rhombohedral SnGe₅Si₂ in R3m by PET-MAD-S 1.6 (machine-learned potential) (remark: without LO-TO splitting) -> highest-frequency Γ mode without LO–TO splitting 466 1/cm
trigonal MoSrF₆ in P312, +1.6% (11-20) biaxial strain, out-of-plane dimension fixed by DFT-HSE06 (remark: doubtful: the cells may differ in a second way, such as a distortion that only some of them made, so their differences needn't come from the stated change; without LO-TO splitting) -> highest-frequency Γ mode without LO–TO splitting 618 1/cm
trigonal Ga₃In₃P₄Sb₂ in P3m1, [11-20]–[1-100] shear strain: +3% by DFT-PBEsol (remark: without LO-TO splitting) -> highest-frequency Γ mode without LO–TO splitting 354 1/cm
cubic indium tantalate in F-43m by DFT-r2SCAN (remark: without LO-TO splitting) -> highest-frequency Γ mode without LO–TO splitting 1015 1/cm; vs measured: InTaO4 (P2/c): highest zone-centre phonon 829 cm⁻¹ (powder, Raman scattering)
tetragonal CuAg₂ in P4/nmm by WC (remark: without LO-TO splitting) -> highest-frequency Γ mode without LO–TO splitting 221 1/cm
trigonal AlInScN₃ in P3m1, under 4 GPa pressure by DFT-PBEsol (remark: without LO-TO splitting) -> highest-frequency Γ mode without LO–TO splitting 676 1/cm
tetragonal ZrHf₂Mg₂ in I4/mmm by DFT-r2SCAN (remark: without LO-TO splitting) -> highest-frequency Γ mode without LO–TO splitting 258 1/cm
rhombohedral Zn₃CaSeTe₃ in R3m, under 6 GPa pressure by DFT-r2SCAN (remark: without LO-TO splitting) -> highest-frequency Γ mode without LO–TO splitting 271 1/cm